rock-salt TaC (Fm-3m), -1.6% biaxial strain in the (110) plane by HSE06 hybrid DFT => average DOS within approximately ±0.2 eV of the Fermi level 0.246 states/eV per atom, average band velocity magnitude at EF 11.99 10⁵ m/s, mean biaxial stress (tension positive) -12.32 GPa
orthorhombic MgSiN2, -0.8% isotropic strain within the (001) plane by DFT (PBEsol) => lowest optical phonon frequency at Γ (imaginary shown as negative) 208.0 cm⁻¹, average ε∞ 4.404, n∞ (orientational average) 2.099
SbNTe (P21/c, No. 14), +3% isotropic strain within the (001) plane by HSE06+D3(BJ) => calculated bandgap energy 1.2 eV
Sr4GeSe5 (I4, No. 79) by HSE06 hybrid DFT (remark: without LO-TO splitting) => highest-frequency Γ mode without LO–TO splitting 194 cm⁻¹
Zr2RuGe (P21/m, No. 11) by HSE06 hybrid DFT => lowest optical phonon frequency at Γ (imaginary shown as negative) 75.28 cm⁻¹
Hf2GeSiO8 (Cmm2) by DFT (PBEsol) => hole effective mass (harmonic mean over directions) 2.004 m₀, polycrystalline shear modulus in the Voigt-Reuss-Hill approximation 126.5 GPa, Young's modulus (Voigt–Reuss–Hill average) 321.4 GPa, Poisson's ratio (Hill) 0.271, longitudinal sound velocity vl (polycrystalline) 7.198 km/s
MgO (Fm-3m, No. 225), [111] axis strained uniaxially by +1.5% by r2SCAN meta-GGA => average volume per atom 9 Å³ per atom; vs measured: unstrained MgO (Fm-3m): volume = 9.34 Å³/atom (diffraction)
Cs2BaCl2Br2 (I4/mmm, No. 139) by DFT-LDA => average volume per atom 40 Å³ per atom